Computed values

Crystal & Space group & Case & measured & Method & Volume [Å³/atom] \\
\hline
cubic cesium lead tribromide & Pm-3m & -1.6% uniaxial strain parallel to [111] & unstrained CsPbBr3 (Pm-3m): volume = 40.45 Å³/atom (diffraction) & r²SCAN & 41.9 \\
magnesium beryllium zinc telluride Mg2BeZnTe4 & R3m & - & - & MACE-MPA-0 (machine-learned potential) & 30.3 \\